Computed values

r2SCAN+D4 run on stibnite Sb2S3 (Pnma) finished: average volume per atom = 24.9 Å^3/atom; vs measured: volume = 24.38 Å³/atom (293 K, diffraction)
r2SCAN run on rock-salt AgF (Fm-3m) finished: average volume per atom = 14.9 Å^3/atom; vs measured: volume = 14.89 Å³/atom (diffraction)
r2SCAN run on orthorhombic Ir2Ti2HfB2 (Cmmm) finished: average volume per atom = 12.9 Å^3/atom
PBEsol run on orthorhombic Pt2ReLa7 (Cmc21) finished: average volume per atom = 28.6 Å^3/atom